Within GLLB-SC, an isolated sheet of rhombohedral molybdenum disulfide (1 layer) is found to have a theoretical band-gap energy of 2.3 eV.
Within LDA, the aluminum indium gallium arsenide Al₅In₃Ga₂As₁₀ in Pm, #6 is found to have a theoretical band-gap energy of 0.6 eV.
A (110) film of GaN (about 11 Å thick, with In for the outermost Ga) was studied in PBE0@PBE, where its theoretical band-gap energy equals 1.9 eV.
The (001) surface of C49 titanium disilicide (9.0 Å film) was studied in PBE, where its theoretical band-gap energy equals 0.0 eV. In experiments on bulk TiSi2 (C49, Cmcm), the band gap is 0 eV (metallic, no gap).
Within PBEsol, the (111) surface of MgZr3 in Pm-3m (7.7 Å film) is found to have a theoretical band-gap energy of 0.0 eV.
Within HSE06@PBE, bulk Janus 3R-MoSSe is found to have a theoretical band-gap energy of 1.1 eV. As measured, MoSSe (P3m1) has an optical gap of 1.78 eV (film, 1 layer, 0 K, photoluminescence of the neutral exciton).
the titanium chromium oxide TiCrO₄ in Pmn2₁, #31 was studied in PBEsol, where its theoretical band-gap energy equals 0.0 eV.
Within PBEsol, the (010) surface of thallium metavanadate (TlVO₃) in Pbcm, #57 (21.9 Å film) is found to have a theoretical band-gap energy of 2.7 eV.
Ag2S in Pn-3m was studied in PBE+D3(BJ), where its theoretical band-gap energy equals 1.7 eV. Experimentally, Ag2S (α, monoclinic) has a band gap of 1.0 eV (298 K, approximate).
An isolated sheet of platinum telluride Pt₃Te₂ in I4/mmm, #139 (4 layers) was studied in PBE, where its theoretical band-gap energy equals 0.0 eV.
The (11-20) surface of lanthanum scandium germanide La₃ScGe₃ in P-6m2, #187 (11.7 Å film) was studied in PW91, where its theoretical band-gap energy equals 0.0 eV.
ordered Ge₀.₂₅Si₀.₇₅ in Pmn2₁, #31 was studied in HSE06@PBE, where its theoretical band-gap energy equals 1.1 eV.
Within HSE03, GeSi₂N₄ in P2₁/m, #11 is found to have a theoretical band-gap energy of 5.1 eV.
Within GFN1-xTB (tight binding), γ-copper(I) chloride is found to have a theoretical band-gap energy of 1.8 eV. As measured, CuCl (F-43m) has a band gap of 3.3 eV (at the zone centre).
Y₃TlZnAs₃P in R3m, #160 was studied in rev-vdW-DF2, where its theoretical band-gap energy equals 0.9 eV.
Within PBE, a (11-20)-cut slab of lithium tin arsenide LiSn₂As₂ (about 8 Å thick, with Al for the outermost Sn) is found to have a theoretical band-gap energy of 0.0 eV.
Within r2SCAN, a (110)-cut slab of radium (Ra) (about 11 Å thick, with Hf for the outermost Ra) is found to have a theoretical band-gap energy of 0.0 eV.
Within r2SCAN, the (110) surface of B1 yttrium nitride (6.9 Å film) is found to have a theoretical band-gap energy of 1.3 eV. Experimentally, bulk YN (Fm-3m) has a band gap of 1.5 eV.
The (110) surface of cubic gallium phosphide (15.4 Å film) was studied in HSE06@PBE, where its theoretical band-gap energy equals 1.7 eV. Experiment gives bulk GaP (F-43m) a band gap of 2.26 eV (300 K).
intermetallic RhCo in R-3m, #166 was studied in r2SCAN, where its theoretical band-gap energy equals 0.0 eV.
Within r2SCAN, the (101) surface of titanium vanadium silicide TiV₄Si₃ in I4/mcm, #140 (8.5 Å film) is found to have a theoretical band-gap energy of 0.0 eV.
aluminum chloride (AlCl₃) in C2/m, #12 was studied in HSE06@PBE, where its theoretical band-gap energy equals 6.6 eV.
The (010) surface of ordered Hf₀.₅Zr₀.₅O₂ in Pc, #7 (10.1 Å film) was studied in HSE06@PBE, where its theoretical band-gap energy equals 5.2 eV.
Within PBEsol, MgBeO2 in P3m1 is found to have a theoretical band-gap energy of 4.5 eV.